Calculated properties

crystal & space group & case & theory & remark & result & observed \\
\hline
PdSe & F-43m & - & DFT-PBE & doubtful: it includes the strain energy of another functional's geometry & ΔEf 0.0 eV/atom & - \\
GaPNSb & P3m1 & on the lattice of GaBNSb & DFT (LDA) & - & calculated band gap Eg 0.0 eV & - \\
LiFeS2O8 & C2/m & (100) in-plane biaxial strain of +0.75% & PBE+U & - & net spin moment 0.4 Bohr magnetons per atom & - \\
ordered W0.25Mo0.75O3 & - & nanosheet, isotropic in-plane strain of -1% & HSE06@PBE & doubtful & electron affinity (EA) 6.7 eV & - \\
BaSrTi2O6 & I4mm & - & DFT-PBEsol & doubtful & harmonic mean of the directional hole effective masses 1.242 m_e & - \\
LiMnO2 & Pmmn & (010) in-plane biaxial strain of +1.5% & PET-OMat-S+D3(BJ) (machine-learned potential) & - & mean atomic volume 10 Å³/atom & unstrained LiMnO2 (Pmmn): volume 9.17 Å³/atom (diffraction) \\
CsCl-type LiHg & Pm-3m & - & PET-OMAD-S (machine-learned potential) & - & VRH shear modulus G 16.73 GPa; isotropic Young's modulus in the Voigt–Reuss–Hill (VRH) scheme 43.75 GPa; elastic constant C11 45.54 GPa; elastic constant C12 33.96 GPa; elastic constant C44 32.84 GPa; VRH Poisson's ratio 0.307 & - \\
Ru2AsS & Pmm2 & at 10 GPa & DFT (LDA) & - & density of electronic states g(E) within roughly 0.2 eV on either side of the Fermi level 0.510 states/eV per atom; Fermi velocity averaged over the Fermi surface 3.841 10⁵ m/s & - \\
GeSn2N4 & Pm & - & PET-MAD-S 1.6 (machine-learned potential) & without LO-TO splitting & ω_max(Γ) 843 cm^-1 & - \\
HfZr2SiO8 & P-4m2 & - & MACE-MPA-0+D3(BJ) (machine-learned potential) & - & ΔEf -3.2 eV/atom & - \\
ordered Ge0.5Si0.5C & R3m & at 1 GPa & HSE06@PBE & - & calculated minimum direct energy gap 1.907 eV & - \\
Cs2HfI6 & Fm-3m & - & PW91 & - & mean atomic volume 46 Å³/atom & volume 43.46 Å³/atom (diffraction) \\